First-principles data

At the PBEsol level, orthorhombic PbInGaO4 (Imma, orthorhombic) (remark: doubtful: the cell and its end members may not have kept one structure) shows an energy relative to the composition-weighted average of PbIn2O4 and PbGa2O4 in their Fd-3m forms of -17.77 meV/atom.

At the PET-MAD-S 1.6+D3(BJ) (machine-learned potential) level, tetragonal B3N2As(100) (I-4m2, tetragonal) (7.1 Å thick film) shows a specific surface energy of 0.77 J/m^2.

At the r2SCAN+SOC level, cubic MoAl(001) (Fd-3m, cubic) (6.2 Å thick film) shows a calculated bandgap of 0.00 eV.

At the rVV10 level, a neutral vacant Se site (Va_Se) (site 7 of 8) in trigonal TiSn2PtSe8 (P3m1, trigonal) (36-atom simulation cell, with respect to the elemental phases) shows an energy of formation of 0.97 eV.

According to HSE06, a neutral native Cs interstitial (Cs_i) in cubic Cs2SeCl6 (cesium hexachloroselenate(IV)) (Fm-3m, cubic) (36-atom simulation cell, with respect to the elemental phases) (remark: doubtful: it includes the strain energy of another functional's geometry) has an energy of formation of -0.66 eV.

At the r2SCANh level, a neutral F interstitial in Ba2ZrTiO6 (Fm-3m) (30-atom cell) shows a calculated maximum gap around the Fermi energy of 2.788 eV, a calculated gap between the highest occupied and lowest unoccupied levels of 2.788 eV, a total spin magnetic moment of the cell of 1 Bohr magnetons and a largest single-site spin moment (m_max) of 0.593 Bohr magnetons. In the lab, undoped Ba2ZrTiO6 (alloy, Pm-3m) shows a band gap of 3.3 eV (diffuse reflectance).

According to r2SCAN+D3(BJ)-ATM, monoclinic RhPt2Bi4(001) (C2/m, monoclinic) (6.1 Å thick film) (remark: doubtful) has a N(E) within ~0.2 eV of EF of 0.646 states/eV per atom.

At the r2SCAN level, trigonal Ti3MoRh2(10-10) (P-3m1, trigonal) (11.3 Å thick film) shows a vacuum work function of 3.58 eV.

According to PBEsol, the (11-20) surface of Hf2S (P-3m1) (8.5 Å film) has a calculated bandgap of 0.00 eV.

According to SOGGA11, Cd substituting for Cu (next to 3 Al, 3 Co, 1 Cu and 4 Hf) in Hf2CoCu3Al2 (P3m1) (1 in 12) has a N(E) within ~0.4 eV of EF of 0.501 states/eV per atom.

According to GAM, tetragonal NiZrGeAs(100) (P4/nmm, tetragonal) (7.4 Å thick film) has a N(E) within ~0.2 eV of EF of 0.790 states/eV per atom.

According to r2SCAN+SOC, Si substituting for Sb (4-fold site) in LaCuPdSb2 (Cmme) (1 in 12) has a N(E) within ~0.4 eV of EF of 0.400 states/eV per atom.